Cd1 O8 Rh4 Zn1 (space group F-43m) was studied in DFT (PBEsol) (remark: doubtful), where its static relative permittivity equals 13.2.
Lu1 O8 V2 Y1 (space group I-4) was studied in DFT (PBE), where its static relative permittivity equals 17.7.
Within DFT (PBE), N2 Na1 Y1 Zn1 (space group I4mm) (remark: doubtful) is found to have a static relative permittivity of 20.7.
Within DFT (PBE), wurtzite AlN (space group P63mc) is found to have a static relative permittivity of 8.7. In the lab, AlN (P63mc) shows a static permittivity of 8.5 (wurtzite, approximate).
rock-salt AgCl (space group Fm-3m) was studied in DFT (PBE), where its static relative permittivity equals 15.3. In experiments on it, the static permittivity is 11.15 (295 K).
Within PBE+D3(BJ), Mg1 N6 Si3 Zn2 (space group Cm) (remark: doubtful) is found to have a static relative permittivity of 10.1.
Within DFT (PBEsol), Br4 K2 Pd1 (space group P4/mmm) (remark: doubtful) is found to have a static relative permittivity of 5.7.
Within DFT (PBE), Al1 Sb1 (remark: doubtful) is found to have a static relative permittivity of 13.5. When it is measured, the static permittivity is 12.04.
Within DFT (PBEsol), vacancy-ordered double perovskite Cs2TeBr6 (space group Fm-3m) is found to have a static relative permittivity of 8.3.
ScAlO3 (space group R3c) was studied in DFT (PBEsol), where its static relative permittivity equals 15.3.
Within DFT (PBEsol), Be1 Te3 Zn2 (space group Imm2) is found to have a static relative permittivity of 10.6.
wurtzite CdS was studied in DFT (PBEsol) (remark: doubtful), where its static relative permittivity equals 9.6. As measured, it has a static permittivity of 9.53 (compressional-mode transducer orientation).
Within DFT (PBEsol), BaSrZnWO6 (space group F-43m) is found to have a static relative permittivity of 42.0.
Within DFT (PBEsol), vacancy-ordered double perovskite Cs<sub>2</sub>TeCl<sub>6</sub> (space group Fm-3m) is found to have a static relative permittivity of 7.4.
Al5GaP3As3 (space group Cm) was studied in DFT (PBEsol), where its static relative permittivity equals 11.5.
Within DFT (PBEsol), MgZnSi2As4 (space group I-4) (remark: doubtful) is found to have a static relative permittivity of 13.7.